barium bismuthate (BaBiO₃) (Pm-3m, No. 221) by revTPSS => energy of formation -1.89 eV per atom
Ge₂SiC (P-4m2, No. 115), ε_biax = -2% in the (100) plane by DFT (r2SCAN) => volume 15.9 Å³ per atom
intermetallic ScAu₂ (I4/mmm, No. 139) by DFT (PBE) => energy of formation -0.83 eV per atom [observed: formation enthalpy -250.2 kJ/mol (high-temperature direct synthesis calorimetry)]
intermetallic SrYbMg₄Bi₄ (C2/m, No. 12) by SevenNet-0 (machine-learned potential) => volume 31.8 Å³ per atom
Pb2CGe (Cm) by DFT (r2SCAN) => volume 24.4 Å³ per atom
intermetallic TmCoGa (Pnma, No. 62) by DFT (PBE) => energy of formation -0.50 eV per atom
scandium indium gallium oxide (ScInGa₂O₆) (R3, No. 146), ε_biax = -0.75% in the (0001) plane by PBE0 => calculated band gap 5.30 eV
intermetallic Fe₈Co₇Ni (P4/mmm, No. 123), ε_biax = -2% in the (001) plane by r²SCAN+rVV10 => calculated band gap 0.00 eV
Ge₅Sn₇ (P3m1, No. 156) by PET-OMAD-S (machine-learned potential) => volume 29.6 Å³ per atom
rock-salt ytterbium monoselenide by PW91 => density of states within about 0.2 eV of the Fermi level 0.681 states/eV per atom, mean Fermi velocity 1.195 10⁵ m/s
yttrium gallium aluminum oxide (YGaAl₂O₆) (Cm, No. 8) by RPBE (remark: doubtful: it includes the strain energy of another functional's geometry) => energy of formation -2.55 eV per atom
lithium vanadium fluoride (Li₄VF₈) (P2, No. 3) by PBE+U => net moment 0.08 μB per atom
cadmium arsenide (CdAs) (Pbca, No. 61), ε_biax = -0.8% in the (001) plane by DFT (PBEsol) => volume 23.2 Å³ per atom
α-sodium metaaluminate, biaxially strained by +2.4% in the (0001) plane, cell otherwise fixed by PBE+D3 => energy relative to the unstrained cell 13.22 meV/atom, mean in-plane stress, positive in tension 8.783 GPa
calcium carbonate (CaCO₃) (Pnma, No. 62), ε_biax = +2.4% in the (001) plane by SCAN => calculated smallest direct gap 5.523 eV
AlB3N4 (Pmm2), at 1 GPa by HSE06@PBE => calculated band gap 3.78 eV